Calculated properties

## ZrSiO4 (space group I4_1/amd, #141), (V_O–V_O) defect complex, charge 0, atom: Zr with 6 O at 2.12 to 2.32 Å, 2.2 Å from the defect
r2SCAN results
remark: the vacancy's electrons may be shared out unevenly
ground-state q_Bader(Zr): 2.44 e
shift in the QTAIM atomic charge of Zr from its value in the defect-free crystal: -0.31 e

## B on Si's site with added H near the interface of HfO2/SiO2 on Si0.75Ge0.25(001) strained to Si, 3.1 Å inside Si0.75Ge0.25 from interface 1, the top Si0.75Ge0.25 (001) surface capped by SiO2
HSE06 results
remark: one site in one model
spin-only total magnetic moment of the supercell, charge state -1: 1 Bohr magnetons
peak single-atom spin from Hirshfeld population analysis, on Si, in the -1 charge state: 0.33 Bohr magnetons

## single Sb atom on S-deficient freestanding monolayer 1T-TiS2, one S atom removed from the top surface, as adsorbed, bottom-side approach
r²SCAN+rVV10 results
remark: this method missed its lab check
height above the mid-plane of the sheet: -3.00 Å

## polar orthorhombic (Pca21) ZrO2 with Al on 18.8% of the cation sites and compensating vacancies on 4.69% of the O sites, stress-free, one quasi-random Zr26Al6O61 cell
HSE06 results
remark: not checked against measurements; the polar phase is strongly distorted
lattice parameter a: 5.220 Å
cell parameter b: 5.001 Å
lattice constant c: 5.051 Å

## amorphous InGaZnO4 bearing 6.9 OH groups per square nanometer, Cl atom (bonded to Si; accepting 2 H bonds from O; one of 2 alike) of intact adsorbed Si2Cl6, adsorbed at an areal density of 0.86/nm²
r²SCAN on r²SCAN+rVV10 geometries results
remark: one small patch, and a learned potential made the glass; the surface is metastable, as it has a lower form; at best metastable, as a reacted form is lower; a bond of the surface opens
Bader atomic charge q(Cl) in the electronic ground state: -0.74 e
Bader charge of Cl with the core hole (hole charge included): -0.01 e
Bader electron gain ΔN of the adsorbate in response to core ionization (overestimates the transferred charge): 0.17
CLS_max − CLS_min for Cl 2p3/2 over like atoms (initial state): 0.30 eV

## reaction of SiH2Cl2 with H2O2 to form SiHCl2OOH and H2 in the gas phase
ωB97M-V//ωB97X-D3(BJ) results
ΔrH(298 K): -87.7 kJ mol⁻¹
ΔG of reaction at 100 °C and 1 bar: -74.0 kJ mol⁻¹
ΔG of reaction at 200 °C and 1 bar: -70.8 kJ mol⁻¹
ΔG of reaction at 300 °C and 1 bar: -67.9 kJ mol⁻¹
ΔG of reaction at 400 °C and 1 bar: -65.3 kJ mol⁻¹

## bare NiSi(010), in the setting Pnma, whose b is the shortest axis, O atom (bonded to O, and to Si of the surface; one of 2 alike) of intact adsorbed O2, coverage 0.89 per nm²
PBEsol ΔSCF on r²SCAN+rVV10 geometries results
remark: not checked against measurements; the thin slab distorts; the surface is metastable, as it has a lower form; at best metastable, as a reacted form is lower
O 1s BE shift from O with 2 bonded H neighbors in H2O vapor (WF of the adsorbate-free surface added): -4.20 eV

## amorphous 5:1:6 indium-gallium-zinc oxide, O atom (bonded to 1 In and 3 Zn; to 3 Zn without the defect; 3.54 Å from the defect) at an O vacancy holding one H (charge +1; as H on metal; the missing O was bonded to 2 In and 2 Zn; nearest metals Zn at 2.0 Å, In at 2.2 Å, Zn at 2.2 Å, In at 2.3 Å and Ga at 3.7 Å)
r2SCAN results
remark: not checked against measurements; a learned potential made the glass; without the cell's charged background, about 0.2 eV higher per unit of positive charge; with the core hole its sign may differ
O 1s binding energy shift in the initial-state approximation, relative to the O mean in the pristine film: 0.37 eV
O 1s binding energy shift without final-state effects, relative to the same atom in the absence of the defect: 0.18 eV

## 4H-SiC, (O_i–O_C) defect complex, ground-state configuration in each charge state
r2SCAN results
remark: its two charges lie on unlike sites or axes; one charge would lose its carrier to a band; not checked against measurements
(2+/0) charge transition level above the VBM: -0.03 eV
shift per unit pressure of the (+2/0) defect level measured from the valence band edge, ET − EV: 3 meV/GPa
∂(E_CBM − ε(+2/0))/∂P: -1 meV/GPa

## amorphous SiO2 surface bearing 4.1 OH groups per nm², tricarbonyl(1,3-cyclohexadiene)ruthenium adsorbed on a full inhibitor layer of bis(dimethylamino)dimethylsilane (bound by SiMe2(NMe2)2 + H* → SiC4H12N* + C2H7N; 2.1 per nm²), 1.45 nm² supercell
ωB97M-V//r²SCAN+rVV10 results
remark: not checked against measurements; one patch of a glass that a learned potential made; the slab has a lower form
molecular adsorption energy (negative if bound): -0.81 eV

## gas-phase ion-pair formation e⁻ + Ir(MeCp)(CO) → Ir(CO)⁺ + MeCp⁻ + e⁻
PBE0-D3(BJ)//ωB97X-D3(BJ) results
remark: not checked against measurements; a ground state's spin is unsure
thermodynamic threshold (T = 0 K): 10.22 eV

## the aqueous half-reaction [VOCl(OH)(H2O)2] + H2O + H⁺ + e⁻ ⇌ [VCl(OH)2(H2O)3]
ωB97M-V/C-PCM//B3LYP-D4 with no outer waters results
remark: the same calculation in ωB97M-V/SMD missed its lab check
E⁰ vs. standard hydrogen electrode: 0.53 V

## the aqueous cleavage of the Si-O bond of Si(OH)3-OSO2OH (a cluster model of SiO2 in sulfuric acid) by acid hydrolysis with H3O⁺, 3 further explicit waters, etchant at 1 mol/L, associative path
r²SCAN-D4/SMD//B3LYP-D4 results
remark: this method missed its lab check; probably too high, as the hydronium must stay beside the bond
activation free energy at 25 °C (largest rise from the reactants or any earlier minimum): 28.1 kJ mol⁻¹
log10(k_Eyring/s⁻¹) per bond at 25 °C with 1 mol/L etchant: 7.9

## oxygen vacancy near the a-HfO2/a-InGaZnO4 interface, 2.0 Å into the amorphous InGaZnO4 from interface 2, total charge +1, reaction: H in the O vacancy → the vacancy + H on a nearby anion
r2SCAN results
remark: one path at one site in one model; the reactants have a lower arrangement; not checked against measurements
forward energy barrier: 1.16 eV
energy of reaction (final minus initial state): -0.40 eV

## oxygen vacancy near the a-SiO2/a-InGaZnO4 interface, 0.1 Å into the amorphous SiO2 from interface 2, total charge 0, reaction: the O vacancy + H2 → 2 H on its cations
HSE06 results
remark: one path at one site in one model; not checked against measurements
energy of the reaction-path starting point relative to the neutral site and H2 at infinite separation: 0.50 eV
energy of the transition state with respect to the neutral site plus free H2: 1.85 eV
EFS relative to neutral site + H2(g): -0.38 eV

## amorphous SiOCN with 11% H (modelled as Si40O40N18C10H14), reaction Si-N + HF → Si-F + H-N of one molecule with one Si-N bond, at the bond with the lowest transition state found
r²SCAN on r²SCAN+rVV10 geometries results
remark: barely checked against measurements; the glass is a bond-switching model; probably about 0.2 eV too low, to judge by coupled cluster on molecules; the molecule may have easier ways to react
energy barrier relative to the most stable pre-reaction complex at the bond: 0.71 eV

## AlH(CH3)* → Al(CH3)* + H* on the Al-terminated Al3Ti(110) surface
r²SCAN+rVV10//rev-vdW-DF2 results
remark: the same calculation in rev-vdW-DF2 missed its lab check
Ea from the adsorbed reactant: 0.33 eV

## Cl-exchanged Si(111):H (one H per top Si atom) with 0.9 H per nm² converted to Cl, 1.15 nm² surface cell
HSE06//r²SCAN+rVV10 results
remark: r2SCAN+rVV10 missed its lab check on level shifts
highest occupied energy level of the slab with respect to vacuum: -5.37 eV
LUMO energy of the slab with respect to the vacuum level: -3.66 eV

## bare NiAl(110), surface Al atom (bonded to 6 Ni and 3 Al, and to N of the adsorbate; 0.1 Å above the adsorbate-free surface's top heavy atom) beside intact adsorbed benzotriazole, coverage 1.08 per nm²
r²SCAN+rVV10 results
d_min(Al–Ni): 2.41 Å
largest bond length d(Al–Ni): 2.68 Å
length of the shortest aluminum–aluminum bond: 2.81 Å
d_max(Al–Al): 2.95 Å
Al(surface)-N(adsorbate) bond distance: 2.01 Å

## elementary step CH3N(CH2)CH3* → CH3N(CH2)CH2* + H* at the Al/Rh-terminated (110) surface of RhAl
harmonic transition-state theory on rev-vdW-DF2 results
remark: this method missed its lab check on barriers
log10 of the forward rate constant in s⁻¹ at 200 °C: 6.1
log10 of the forward rate constant in s⁻¹ at 300 °C: 7.3
log10 of the forward rate constant in s⁻¹ at 400 °C: 8.1
300 °C reverse rate constant per site at unit coverages, log10(k/s⁻¹): 6.0

## amorphous In-Zn oxide (In:Zn = 1:1), O atom (neighbours Zn at 2.00 Å (which has 4 O), Zn at 2.01 Å (4 O), In at 2.09 Å (5 O), In at 2.25 Å (6 O)), defect-free, quenched sample 4, 1 eV broadening, energy scale calibrated to ZnO's measured peak
r²SCAN with half a core hole results
remark: not checked against measurements; a learned potential made the glass
σ_peak (O K-edge absorption, 1st of 3 peaks): 0.96 Mb
O K-edge XANES peak height (absolute cross section, 2nd of 3 peaks): 1.18 Mb
O K-edge XAS peak height (absolute cross section, 3rd of 3 peaks): 0.37 Mb

## polar orthorhombic (Pca21) Hf0.5Zr0.5O2 with La on 3.12% of the cation sites, Sc on 3.12% of the cation sites and compensating vacancies on 1.56% of the O sites, stress-free, one quasi-random Hf15Zr15LaScO63 cell
r²SCAN+rVV10 results
remark: not checked against measurements
lattice parameter a: 5.258 Å
cell parameter b: 5.046 Å
lattice constant c: 5.086 Å

## 6-atom tantalum nucleus on the surface of monolayer MoS2, adsorbed without reacting with the surface
HSE06+D3(BJ)//r²SCAN+rVV10 results
remark: the same calculation in r2SCAN+rVV10 missed its lab check; rests on an intact structure that is metastable against reacting with the surface; the program warned about an electronic state
energy of the heaped or upright form less the flat-lying form: -2.17 eV

## amorphous In-Zn oxide (In:Zn = 1:3), Zn atom (bonded to 4 O; 3.63 Å from the defect) at interstitial H (charge -1; as a hydroxyl; nearest metals Zn at 2.3 Å, Zn at 2.4 Å, Zn at 2.5 Å, Zn at 2.7 Å and Zn at 2.9 Å)
LAK on r²SCAN geometries results
remark: such values missed their lab check; a learned potential made the glass; it may ionize in a larger cell; metals trap two of the electrons, and in HSE06 such forms are almost never as stable as charge +1; includes a lasting rearrangement of the glass
QCC C_Q for Zn-67: -18.0 MHz

## SrPdCd2 (space group Cmcm, #63), r2SCAN cell and atomic positions, with b > c > a
PBEsol results
ballistic conductance per unit area across the (111) plane: 0.519 ×10¹⁵ S/m²

## Pca2_1 ZrO2 (011) slab in vacuum (8 cation layers), polar axis along c, 3 H2O adsorbed on each surface per 38 Å² cell
r²SCAN+rVV10 results
remark: not checked against measurements; includes the effect of the field from its faces' net charge
surface excess stress per side of the slab, parallel to the 5.27 Å cell axis (negative if compressive): -1.24 N/m
half the slab's total excess 2D stress perpendicular to the 5.27 Å lattice vector (tensile positive): -1.86 N/m
absolute in-plane excess shear stress per surface parallel to the 5.27 Å cell edge: 0.05 N/m

## neutral Kr atom interacting with a neutral Zr atom in vacuum, state: lowest found, energy reference: free atoms
scalar-relativistic r²SCAN results
remark: not checked against measurements; r2SCAN's free Zr atom has a configuration that isn't the lowest in CCSD(T)
interaction energy ΔE_int at 2.8 Å: 0.106 eV
interaction energy ΔE_int at 3 Å: 0.006 eV

## ZrO2 in the monoclinic P21/c phase, Nb substituting on 3.12% of cation sites and N on 1.56% of anion sites, fully relaxed Zr31NbO63N supercell, one special quasi-random structure
r²SCAN+rVV10 results
angle between the a and c axes of the monoclinic cell (β): 99.2 degrees
crystal volume per cation-sublattice site: 34.97 Å³

## atomic H on the Si-terminated C54-TiSi2(111) surface precovered with 18.4 Si atoms/nm², surface cell area 1.36 nm²
rev-vdW-DF2 results
remark: the surface itself rearranges; the layer rearranges into a lower form than its reference; an adsorbed state may be short-lived; the layer is metastable
q_ads (Bader): -0.62 e
work function change upon adsorption, ΔΦ: 0.18 eV
highest-frequency harmonic mode of the adsorbate: 2035 cm^-1

## 1T-Ta2CS2 (space group P-3m1)
r2SCAN results
remark: without dispersion, so weakly bound layers or chains may lie too far apart
lattice parameter a: 3.285 Å
lattice parameter c: 8.877 Å
experimental value: a = 3.265, c = 8.537 Å (experimental cell quoted from ICSD 23790)

## amorphous Si3N4 with 4.3 NH2 and 4.3 NH per nm², carrying the product of RuO4 → RuO4* (with new covalent bonds), reaction RuO2(μ-O)2* + H2 → RuHO(OH)(μ-O)2*, 1.16 nm² supercell
optB88-vdW//r²SCAN+rVV10 results
remark: not checked against measurements; its edge-sharing tetrahedra may be unusually reactive; one patch of a glass that a learned potential made; the precursor's own reaction is doubtful; the slab has a lower form
energy of the adsorbed products relative to the separated reactants, with surface annealing: -0.22 eV

## amorphous In-Zn mixed oxide with a molar In-to-Zn ratio of 1:2, In atom (with a share of the trapped electrons; neighbours O at 2.14, 2.15 and 2.17 Å; nearest metal Zn at 2.63 Å; 1.3 Å from the defect) at an O vacancy (charge 0; the missing O was bonded to 1 In and 3 Zn; nearest metals In at 1.3 Å, Zn at 1.7 Å, Zn at 2.4 Å, Zn at 2.6 Å and Zn at 3.5 Å)
HSE06 on r²SCAN geometries results
remark: such values missed their lab check, which had only other elements; a learned potential made the glass; the sign means little, as η is near 1
¹¹⁵In quadrupolar coupling constant C_Q: -337 MHz
asymmetry parameter of the nuclear quadrupole interaction: 0.90